Calculated properties

TiCu (space group Pmma) was studied in MACE-MPA-0 (machine-learned potential), where its energy of formation equals -0.07 eV per atom. Experiment gives TiCu (P4/nmm) a formation enthalpy of -0.115 eV/atom (powder, calorimetry). GaAlO<sub>3</sub> (space group Cm) was studied in PBEsol (remark: doubtful: it relaxed to a cell whose proportions differ from the given one's by over 8%), where its energy of formation equals -2.48 eV per atom. AgCu<sub>2</sub>I<sub>4</sub> (space group P-42m) was studied in r2SCAN, where its energy of formation equals -0.37 eV per atom. Within r2SCAN, Sr2Ni2Si5Ge (space group Amm2) is found to have an energy of formation of -0.45 eV per atom. beta-lutetium disilicate was studied in PBEsol, where its energy of formation equals -3.30 eV per atom. Au<sub>2</sub>CdPbS<sub>2</sub>Se<sub>2</sub> (space group Fmm2) was studied in r2SCAN, where its energy of formation equals -0.21 eV per atom. LaNi<sub>2</sub>Ga<sub>2</sub> (space group I4/mmm) was studied in PBEsol, where its energy of formation equals -0.54 eV per atom. Cu<sub>2</sub>CdGeSe<sub>2</sub>Te<sub>2</sub> (space group Fmm2) was studied in LAK (remark: doubtful: it includes the strain energy of another functional's geometry), where its energy of formation equals -0.33 eV per atom. Within PET-MAD-S 1.6 (machine-learned potential), Cu5In (space group C2/m) is found to have an energy of formation of 0.04 eV per atom. SnWS<sub>4</sub> (space group R3m) was studied in rVV10, where its energy of formation equals -0.44 eV per atom. Within r2SCAN+D3(BJ), YHgO<sub>6</sub>I (space group P312) is found to have an energy of formation of -1.37 eV per atom. Rb<sub>2</sub>NaLiSe<sub>2</sub> (space group P-4m2) was studied in LDA (remark: doubtful: it includes the strain energy of another functional's geometry), where its energy of formation equals -1.17 eV per atom. Ca<sub>4</sub>N<sub>2</sub>BrI (space group R-3m) was studied in r2SCAN, where its energy of formation equals -1.56 eV per atom. ZrIBr2 (space group Ama2) was studied in rev-vdW-DF2 (remark: doubtful: it includes the strain energy of another functional's geometry), where its energy of formation equals -1.54 eV per atom. V<sub>2</sub>Ir<sub>3</sub>Sn (space group P4/mmm) was studied in MACE-MPA-0 (machine-learned potential), where its energy of formation equals -0.26 eV per atom. Pd<sub>7</sub>In (space group I4/mmm) was studied in r2SCAN, where its energy of formation equals -0.26 eV per atom. Zn4OTe2S (space group P-42m) was studied in PBEsol, where its energy of formation equals -0.58 eV per atom. PdRhIn<sub>2</sub> (space group Fm-3m) was studied in OFR2, where its energy of formation equals -0.46 eV per atom. Within r2SCAN, PdAuAgCu (space group I-4m2) is found to have an energy of formation of -0.08 eV per atom. CdAg<sub>2</sub>TiS<sub>4</sub> (space group I-4) was studied in RPA@r2SCAN, where its energy of formation equals -0.78 eV per atom. Within PBEsol, W<sub>2</sub>IrNi (space group P4/mmm) is found to have an energy of formation of -0.08 eV per atom. Within WC, NaHHfF<sub>6</sub> (space group P1) (remark: doubtful: it includes the strain energy of another functional's geometry) is found to have an energy of formation of -3.04 eV per atom. CsIrS2 (space group P63/mmc) was studied in PET-MAD-S 1.6 (machine-learned potential), where its energy of formation equals -0.82 eV per atom. Within mBEEF, MoSiSb (space group P4/nmm) is found to have an energy of formation of -0.11 eV per atom.